DFT results

1. RuRh4 in I4/m, (001)-oriented surface, 5.7 Å thick: DFT-HSE06 density of states within about 0.2 eV of the Fermi level 0.948 states/eV per atom
2. IrSnSe4 in C2/m, two-dimensional structure, 2 layers thick: rVV10 density of states within about 0.2 eV of the Fermi level 0.679 states/eV per atom
3. CaYTeSe in R3m: WC density of states within about 0.2 eV of the Fermi level 0.415 states/eV per atom, mean Fermi velocity 5.484 10⁵ m/s
4. TiW3N4 in Imm2, (100) surface, 4.3 Å film: HSE12s density of states within about 0.2 eV of the Fermi level 0.620 states/eV per atom
5. Hf3S2SeTe3 in P31m: rVV10 density of states within about 0.2 eV of the Fermi level 0.201 states/eV per atom, shear modulus (Hill average) 19.92 GPa, Young's modulus (Hill average) 49.51 GPa, elastic constant C11 93.13 GPa, elastic constant C12 19.78 GPa, elastic constant C13 12.17 GPa
6. ZnAl3, film, in (110) orientation,, parent-cubic {100} orientation, thickness of about 8 Å, with replacement of the outermost aluminum by indium: DFT (LDA) (remark: doubtful) density of states within about 0.2 eV of the Fermi level 0.468 states/eV per atom
7. PdNi4S8 in F-43m, (001)-oriented surface, 14.2 Å thick: TASK density of states within about 0.2 eV of the Fermi level 0.489 states/eV per atom
8. CrPd4, film, in (001) orientation,, ≈8 Å thick, Cr → Ta substitution at the outermost Cr sites: TM density of states within about 0.2 eV of the Fermi level 0.810 states/eV per atom, spin polarisation near the Fermi level 4.92 %, largest spin moment on one atom 3.285 μB
9. Sc2AsSb in P4/mmm, (110)-oriented surface, 8.4 Å thick: WC density of states within about 0.2 eV of the Fermi level 0.152 states/eV per atom
10. ZrPd2In, film, in (110) orientation,, ≈7 Å thick, In → Pb substitution at the outermost In sites: DFT-PBEsol (remark: doubtful) density of states within about 0.2 eV of the Fermi level 0.602 states/eV per atom
11. Hf2Ni3CuAl2 in P3m1, (11-20)-oriented surface, 6.1 Å thick: DFT-r2SCAN density of states within about 0.2 eV of the Fermi level 0.794 states/eV per atom
12. NbMo2Al8, film, in (100) orientation,, thickness: approx. 14 Å, indexing: ordered cell: DFT-r2SCAN density of states within about 0.2 eV of the Fermi level 0.350 states/eV per atom
13. double perovskite Y2CoMnO6, (010)-oriented surface, 11.1 Å thick: AM05 density of states within about 0.2 eV of the Fermi level 0.601 states/eV per atom, spin polarisation near the Fermi level -86.13 %, largest spin moment on one atom 2.781 μB
14. Co8N in Fm-3m, (111)-oriented surface, 12.3 Å thick: DFT-r2SCAN density of states within about 0.2 eV of the Fermi level 0.791 states/eV per atom, spin polarisation near the Fermi level -69.11 %, largest spin moment on one atom 2.089 μB
15. Fe3B4 in Immm, (010)-oriented surface, 5.9 Å thick: DFT-HSE06 density of states within about 0.2 eV of the Fermi level 0.196 states/eV per atom, spin polarisation near the Fermi level -13.08 %, largest spin moment on one atom 2.438 μB
16. Zr2Ag4Zn3 in Fmmm: TASK density of states within about 0.2 eV of the Fermi level 0.374 states/eV per atom
17. CrB-type TaB, (100)-oriented surface, 8.2 Å thick: DFT-r2SCAN density of states within about 0.2 eV of the Fermi level 0.560 states/eV per atom
18. La2NiAu2 in C2/m, (001) surface, 10.5 Å film: DFT-r2SCAN density of states within about 0.2 eV of the Fermi level 0.843 states/eV per atom
19. CoNi in C2/m: mBEEF density of states within about 0.2 eV of the Fermi level 0.867 states/eV per atom, mean Fermi velocity 3.370 10⁵ m/s, spin polarisation near the Fermi level -70.86 %, largest spin moment on one atom 1.892 μB [measured: CoNi (alloy, Fm-3m): ordered moment 1.8 μB (for Co, neutron diffuse scattering)]
20. Mg2NiCu in Fm-3m, (110)-oriented surface, 4.3 Å thick: DFT-r2SCAN density of states within about 0.2 eV of the Fermi level 0.534 states/eV per atom
21. Nb3WMo8 in Immm, (001)-oriented surface, 4.7 Å thick: DFT-HSE06 density of states within about 0.2 eV of the Fermi level 1.091 states/eV per atom
22. PdAu3 in P63/mmc, (10-10)-oriented surface, 9.8 Å thick: AM05 density of states within about 0.2 eV of the Fermi level 0.311 states/eV per atom
23. Ni3Cu4 in C2/m, (001)-oriented surface, 15.6 Å thick: DFT-r2SCAN density of states within about 0.2 eV of the Fermi level 0.718 states/eV per atom, spin polarisation near the Fermi level -51.63 %, largest spin moment on one atom 0.699 μB
24. WRh3Al2 in P4/mmm, (110)-oriented surface, 12.1 Å thick: r2SCAN+SOC density of states within about 0.2 eV of the Fermi level 0.388 states/eV per atom
25. SrPd2Al in Pmmn, (100) surface, 8.6 Å film: vdW-DF density of states within about 0.2 eV of the Fermi level 0.425 states/eV per atom
26. TiSiNbGe3 in C2, (100)-oriented surface, 4.3 Å thick: DFT-HSE06 density of states within about 0.2 eV of the Fermi level 0.208 states/eV per atom
27. Ta2NbGa2 in P4/mbm, (100)-oriented surface, 10.3 Å thick: DFT (LDA) density of states within about 0.2 eV of the Fermi level 0.710 states/eV per atom
28. Ta2Te2Se in C2/m, two-dimensional structure, 2 layers thick: rVV10 density of states within about 0.2 eV of the Fermi level 0.437 states/eV per atom
29. MgPd6Ga8, (10-11) film, about 12 Å thick (on the ordered crystal's own axes), with In for the outermost Ga: DFT-PBEsol density of states within about 0.2 eV of the Fermi level 0.307 states/eV per atom
30. PdZrAs2 in P4/nmm, (100)-oriented surface, 3.9 Å thick: MGGAC (remark: doubtful) density of states within about 0.2 eV of the Fermi level 0.327 states/eV per atom
31. ScRh2Si2 in I4/mmm, (100)-oriented surface, 7.9 Å thick: DFT (LDA) density of states within about 0.2 eV of the Fermi level 0.520 states/eV per atom
32. RhPd3As8 in R-3, (0001)-oriented surface, 10.4 Å thick: DFT-PBEsol (remark: doubtful: the cells may differ in a second way, such as a distortion that only some of them made, so their differences needn't come from the stated change) density of states within about 0.2 eV of the Fermi level 0.480 states/eV per atom